Calculated properties

Crystal  Space group  System  Functional  Mean atomic volume [A^3/atom]  measured
rock salt BaTe  Fm3̄m, cubic  -  r²SCAN  44.5  volume = 42.62 Å³/atom (diffraction)
BiCd₂  P6/mmm, hexagonal  -  DFT-LDA  24.8  -
GaP  R-3m  +1% biaxial strain in the (11-20) plane  AM05  21.0  unstrained GaP (F-43m): volume = 20.24 Å³/atom (diffraction)
Fe₂S₃  R3̄c, rhombohedral  -  GGA-PBE  13.8  -
C  Fd-3m  -  WC  5.6  volume = 5.67 Å³/atom (293 K, diffraction)
Al₂NbO₈Ta  Cm, monoclinic  -  PET-MAD-S 1.6 (machine-learned potential)  11.9  -
O₃SiZn  C2/m, monoclinic  -0.8% (010) biaxial strain  CHGNet 0.3.0 (machine-learned potential)  9.7  unstrained O3SiZn (C2/c): volume = 11.05 Å³/atom (diffraction)
GaIn₃P₄  Cm, monoclinic  -  PET-OMat-S (machine-learned potential)  25.0  -
CaO₆SrTi₂  P4/mmm, tetragonal  -  SevenNet-l3i5 (machine-learned potential)  12.0  -
AlB₅N₆  P6̄2m, hexagonal  -  rev-vdW-DF2  9.5  -
Sb₃ScSe₄Te₂  R3m, rhombohedral  -  PBE+D3(BJ)  27.1  -
AuInSeTe  R3m, rhombohedral  -  GGA-PBE  32.2  -